| Formula | Space group | System | experiment | Functional | Remark | Result |
|---|---|---|---|---|---|---|
| trigonal MoWAl2N4 | P3m1, trigonal | ε_[0001] = -0.75%, uniaxial | - | PBEsol | - | unit cell dimension a 2.985 Å; lattice parameter c 22.83 Å; theoretical density 7.351 g cm⁻³; avg. NN distance rNN 1.894 Å; shortest Al–neighbor distance in the first coordination shell 1.837 Å; distance from Al to its farthest first-shell neighbor 1.881 Å |
| monoclinic ordered Sn0.25Ge0.75Te | C2/m, monoclinic | - | - | r2SCAN | - | unit cell dimension a 14.23 Å; lattice parameter b 4.294 Å; lattice parameter c 7.462 Å; theoretical density 6.269 g cm⁻³; avg. NN distance rNN 2.975 Å; angle between the a and c axes of the conventional cell 100.2 ° |
| NaLiCl2 | P4/mmm | - | - | PBEsol | - | unit cell dimension a 3.804 Å; lattice parameter c 5.376 Å; theoretical density 2.152 g cm⁻³; avg. NN distance rNN 2.688 Å |
| pyroxene CaMnGe2O6 | - | - | a = 10.279, b = 9.176, c = 5.471 Å (clinopyroxene, monoclinic C2/c, on the paper's own axes) | PBE+U | - | unit cell dimension a 10.40 Å; lattice parameter b 9.272 Å; lattice parameter c 5.524 Å; angle between the a and c axes of the conventional cell 104.0 ° |
| Ti3Mn2Al2B3 | R-3m | - | - | PBE | - | unit cell dimension a 3.072 Å; lattice parameter c 47.24 Å |
| orthorhombic ordered Hf0.5Zr0.5O2 | Cmmm, orthorhombic | ε_[001] = +1.6%, uniaxial | - | PBEsol | - | unit cell dimension a 6.791 Å; lattice parameter b 6.806 Å; lattice parameter c 3.272 Å; theoretical density 7.329 g cm⁻³; avg. NN distance rNN 2.082 Å; shortest O–neighbor distance in the first coordination shell 2.069 Å |
| rhombohedral CuZnFe4O8 | R3m, rhombohedral | - | - | PBE+U | - | unit cell dimension a 6.033 Å; lattice parameter c 14.63 Å |
| marcasite-type RuTe2 | Pnnm, orthorhombic | ε_[100] = +1.2%, uniaxial | RuTe2 (Pnnm): a = 5.292, b = 6.404, c = 4.012 Å (diffraction, on the paper's own axes); unstrained RuTe2 (pyrite, Pa-3): density 9.066 g/cm³ | PBE | - | unit cell dimension a 5.429 Å; lattice parameter b 6.475 Å; lattice parameter c 4.061 Å; theoretical density 8.286 g cm⁻³; avg. NN distance rNN 2.662 Å; shortest Te–neighbor distance in the first coordination shell 2.662 Å |
| trigonal ordered TiS1.5Se0.5 | P3m1, trigonal | - | - | rev-vdW-DF2 | - | unit cell dimension a 3.415 Å; lattice parameter c 11.54 Å; theoretical density 3.860 g cm⁻³; avg. NN distance rNN 2.440 Å; shortest Ti–neighbor distance in the first coordination shell 2.399 Å; distance from Ti to its farthest first-shell neighbor 2.564 Å |
| monoclinic CrF2 | P2_1/c, monoclinic | (100) plane strained biaxially by +2.4% | CrF2 (P21/c): a = 3.513, b = 4.713, c = 5.565 Å (293 K, powder XRD, on the paper's own axes); unstrained CrF2 (P21/c): density 3.79 g/cm³ (298 K) | PBE+D3(BJ) | - | unit cell dimension a 3.557 Å; lattice parameter b 4.783 Å; lattice parameter c 5.645 Å; theoretical density 3.717 g cm⁻³; avg. NN distance rNN 1.992 Å; shortest F–neighbor distance in the first coordination shell 1.992 Å |
| beta-AgI | P6_3mc, hexagonal | - | a = 4.58, c = 7.49 Å (wurtzite, 93 K), density 5.67 g/cm³ (β, wurtzite) | PBEsol | - | unit cell dimension a 4.558 Å; lattice parameter c 7.448 Å; theoretical density 5.819 g cm⁻³; avg. NN distance rNN 2.791 Å |
| DyMn4P2 | P42/mnm | - | - | PBE | - | unit cell dimension a 7.012 Å; lattice parameter c 3.692 Å |
| trigonal HfTaMoC3 | P-3m1, trigonal | external pressure of 5 GPa | - | r2SCAN | - | unit cell dimension a 3.162 Å; lattice parameter c 15.40 Å; theoretical density 12.24 g cm⁻³; avg. NN distance rNN 2.213 Å; shortest C–neighbor distance in the first coordination shell 2.167 Å; distance from C to its farthest first-shell neighbor 2.297 Å |
| HfTiNbN3 | P-3m1 | -3% uniaxial strain along [0001] | - | r2SCAN | - | unit cell dimension a 3.143 Å; lattice parameter c 14.74 Å; theoretical density 9.515 g cm⁻³; avg. NN distance rNN 2.173 Å; shortest N–neighbor distance in the first coordination shell 2.111 Å; distance from N to its farthest first-shell neighbor 2.227 Å |
| Mg6Sb3As | R-3m | at 1 GPa | - | r2SCAN | - | unit cell dimension a 8.994 Å; lattice parameter c 11.50 Å; theoretical density 3.624 g cm⁻³; avg. NN distance rNN 2.715 Å; shortest As–neighbor distance in the first coordination shell 2.672 Å; distance from As to its farthest first-shell neighbor 2.672 Å |
| trigonal Hf2TiO6 | P-3m1, trigonal | external pressure of 5 GPa | - | PBEsol | - | unit cell dimension a 3.506 Å; lattice parameter c 8.442 Å; theoretical density 9.252 g cm⁻³; avg. NN distance rNN 2.093 Å; shortest Ti–neighbor distance in the first coordination shell 2.009 Å; distance from Ti to its farthest first-shell neighbor 2.113 Å |
| SrGdAgGe3 | Fddd | - | - | PBE+U | - | unit cell dimension a 8.697 Å; lattice parameter b 14.99 Å; lattice parameter c 17.53 Å |
| trigonal VGe2Sb | P3m1, trigonal | external pressure of 6 GPa | - | r2SCAN+D3(BJ) | - | unit cell dimension a 3.783 Å; lattice parameter c 19.74 Å; theoretical density 6.476 g cm⁻³; avg. NN distance rNN 2.542 Å; shortest Ge–neighbor distance in the first coordination shell 2.431 Å; distance from Ge to its farthest first-shell neighbor 2.790 Å |
| trigonal Li2CaSiO4 | P3_121, trigonal | ε_[0001] = +1.2%, uniaxial | - | PBEsol | - | unit cell dimension a 4.916 Å; lattice parameter c 12.23 Å; theoretical density 2.842 g cm⁻³; avg. NN distance rNN 1.803 Å; shortest Li–neighbor distance in the first coordination shell 1.887 Å; distance from Li to its farthest first-shell neighbor 1.961 Å |
| orthorhombic Sr2WO5 | Pnma, orthorhombic | (001) plane strained biaxially by +3% | - | PBE | - | unit cell dimension a 7.550 Å; lattice parameter b 5.768 Å; lattice parameter c 10.76 Å; theoretical density 6.225 g cm⁻³; avg. NN distance rNN 2.064 Å; shortest O–neighbor distance in the first coordination shell 1.844 Å |
| tetragonal KCuVN2 | P-4m2, tetragonal | - | - | PBEsol | - | unit cell dimension a 3.485 Å; lattice parameter c 6.129 Å; theoretical density 4.051 g cm⁻³; avg. NN distance rNN 2.130 Å |
| α-SrMnO3 | P6_3/mmc, hexagonal | - | a = 5.447, c = 9.083 Å (4H hexagonal perovskite, ceramic, 300 K, powder XRD) | PBEsol | not the ground state | unit cell dimension a 5.422 Å; lattice parameter c 9.061 Å; theoretical density 5.486 g cm⁻³; avg. NN distance rNN 2.048 Å; shortest Sr–neighbor distance in the first coordination shell 2.711 Å; distance from Sr to its farthest first-shell neighbor 2.828 Å |
| rhombohedral ordered Ge0.2Si0.8 | R3m, rhombohedral | ε_[11-20] = -1.5%, uniaxial | - | PBEsol | - | unit cell dimension a 3.870 Å; lattice parameter c 47.52 Å; theoretical density 3.019 g cm⁻³; avg. NN distance rNN 2.356 Å; shortest Si–neighbor distance in the first coordination shell 2.348 Å; distance from Si to its farthest first-shell neighbor 2.400 Å |
| rhombohedral Hf3Mn8Al | R3m, rhombohedral | - | - | PBE | - | unit cell dimension a 4.862 Å; lattice parameter c 23.93 Å |